First-principles data

[PBEsol] ScAu (Pm-3m): V/N = 18.8 Å^3/atom; vs experiment: volume = 19.14 Å³/atom (diffraction)